Calculated properties

crystal, space group, case, experimental value, functional, result
ordered Mg0.5Zn0.5O, Cm, -, "Mg0.5Zn0.5O (alloy): band gap 4.5 eV (film, metastable solid solution)", HSE06@PBE, calculated bandgap 3.47 eV
AlBiSb2Te6, R3m, +1.6% biaxial strain in the (0001) plane, -, r2SCAN+D3(BJ), lattice strain Δd/d_0 of the (0001) planes -1.697 %
NbCrS4, Cmmm, spins ferromagnetic, -, PBE, magnetic moment 0.43 μ_B/atom
WK2O4, C2/m, -0.8% biaxial strain in the (001) plane, -, PET-OMAD-S (machine-learned potential), lowest optical phonon frequency at Γ (imaginary shown as negative) 18.10 cm^-1
In2GaAlSe6, R3, +1.5% uniaxial strain along [0001], -, PBEsol, mean lateral strain ε_lat -0.367 %
InNaO, P4/mmm, -, -, revPBE, DOS within ~0.4 eV of E_F 0.241 states/eV per atom; highest zone-center phonon frequency of the computed cell 300.0 cm^-1
AgKH2O2, Pma2, -, -, LDA, m_h* (harmonic average over directions) 1.271 m₀
Cu2S, Pn-3m, -1.5% biaxial strain in the (001) plane, unstrained Cu2S (P43212): volume 15.02 Å³/atom (diffraction), LDA, average volume per atom 18.7 Å^3/atom
ordered Al0.25Ga0.75Sb, P3m1, at 2 GPa, -, PBE, volume change -4.064 %
VSi, Cmmm, -, -, PET-OMat-S (machine-learned potential), average volume per atom 13.0 Å^3/atom
PtPd2, I4/mmm, -1% uniaxial strain along [100], -, PBE, unit cell dimension c 11.95 Å; D_calc 14.73 g/cc; average nearest-neighbour interatomic distance 2.760 Å; shortest center-to-vertex distance in the Pt coordination polyhedron 2.760 Å; maximum first-shell Pt–neighbour separation r_max 2.796 Å; mean lateral strain ε_lat 0.373 %
Si3CO8, C2, -, -, PBEsol, bulk modulus B 32 GPa